DFT results

Al4As3P (P-43m, cubic) by PBE => electron effective mass 0.38 m_e
Cu2SSe (P3m1, trigonal) by PBE+D3(BJ) => DOS within ~0.4 eV of EF 0.347 states/eV per atom
wurtzite magnesium telluride, point defect As(Te), 1 in every 18 substituted by PBE => computed widest band gap in the vicinity of the Fermi level 2.535 eV, computed energy of the lowest unoccupied state relative to the highest occupied state 0.000 eV [measured: undoped MgTe (β, wurtzite, P63mc): band gap 3.49 eV (direct)]
hcp Zn (P63/mmc), (0001) surface, 7.2 Å film by PBE => vacuum work function 4.33 eV [measured: work function 4.4 eV (single crystal, (0001) face, photoemission)]
(11-20) GeSiCSn surface (P3m1, trigonal), 3.8 Å thick film by PBE => nearest-neighbor distance averaged over all atoms 2.008 angstrom, z_max − z_min of the slab's atomic positions 2.949 angstrom, min. internuclear distance 1.780 angstrom
Ba3Ac (P63/mmc, hexagonal), point defect Sr(Ba), 1 in every 18 substituted by PBEsol => DOS within ~0.4 eV of EF 1.673 states/eV per atom
Ga3AsP2 (Cmc21), (100) surface, 5.8 Å film by HSE06@PBE => CBM depth below vacuum 4.29 eV
B3N2P (R32, rhombohedral) by HSE03 => computed widest band gap in the vicinity of the Fermi level 2.399 eV, computed energy of the lowest unoccupied state relative to the highest occupied state 2.399 eV
(111) germanium-I surface, hydrogen-terminated film, 16.6 Å thick by r2SCAN => VBM depth below vacuum 4.54 eV
Hf3ZrTeS4Se3 (Cm, monoclinic) by PBE+D3(BJ) => mixing enthalpy with respect to Cm Hf3ZrS5Se3 and Cm Hf3ZrTe5Se3 2.071 meV atom⁻¹
(10-10) Ba4HgCdSn2 surface (R-3m, rhombohedral), 3.5 Å thick film by PBE => nearest-neighbor distance averaged over all atoms 3.367 angstrom, z_max − z_min of the slab's atomic positions 2.893 angstrom, min. internuclear distance 3.248 angstrom
SiGe5N8 (R-3m, rhombohedral) by SevenNet-0 (machine-learned potential) => V/N 10.0 Å^3/atom
HfSSe (P3m1, trigonal) by PBE+D3(BJ) => computed lowest direct band-gap energy E_dir 1.566 eV
theta-Al2O3 (C2/m), (100) surface, 5.8 Å film by optB88-vdW => VBM depth below vacuum 7.28 eV
(0001) ilmenite nickel titanate surface, 9.0 Å thick film by PBEsol => nearest-neighbor distance averaged over all atoms 1.840 angstrom, z_max − z_min of the slab's atomic positions 7.147 angstrom, min. internuclear distance 1.790 angstrom
(100) AgIn surface (C2/m, monoclinic), 11.9 Å thick film by PBEsol => computed energy band gap 0.00 eV
(11-20) TaNbC2 surface (P-6m2, hexagonal), 6.1 Å thick film by MACE-MPA-0 (machine-learned potential) => surface energy 2.17 J m⁻²
TaMo3S4Se4 (P3m1, trigonal), point defect As(Se) (site 2 of 4), As doping level: 25% by LDA (remark: doubtful: the average over energy may be far from the value at the Fermi level itself, and can even change the other way) => DOS within ~0.4 eV of EF 0.409 states/eV per atom
PtHgIn (P3m1, trigonal), point defect Ge(In) (site 3 of 3), 1 in every 12 substituted by PBEsol => lattice parameter a 4.517 angstrom, lattice parameter c 10.88 angstrom, mean distance between the dopant and its 4 nearest neighbours 2.575 angstrom, per-atom volume change ΔV/V0 -0.814 %
Ti3Co3Ge2Si (P3, trigonal) by LDA => DOS within ~0.4 eV of EF 0.763 states/eV per atom
B2CS (R3m) by PBEsol => V/N 8.9 Å^3/atom
WS2 (tungsten disulfide) (P63/mmc, hexagonal), free-standing 2D crystal, layer count 1 by PBE+D3(BJ) => VBM depth below vacuum 5.69 eV [measured: WS2 (R3m): ionisation energy 5.74 eV (film, 1 layer)]
Li4TaBiNbVO12 (R3) by MACE-MPA-0 (machine-learned potential) => arithmetic mean of the Voigt and Reuss shear moduli 42.78 GPa, Hill-averaged Young's modulus 112.2 GPa, C11 166.3 GPa, C12 68.68 GPa, C13 57.59 GPa, C33 196.1 GPa
TaMo2N3 (R32) by MACE-MPA-0 (machine-learned potential) => arithmetic mean of the Voigt and Reuss shear moduli 165.7 GPa, Hill-averaged Young's modulus 437.1 GPa, highest zone-center phonon frequency of the computed cell 541.7 1/cm, mixing enthalpy with respect to P-6m2 MoN and P-6m2 TaN 34.02 meV atom⁻¹, polycrystalline Poisson's ratio ν (Hill average) 0.319, polycrystalline longitudinal sound velocity 7.467 km s⁻¹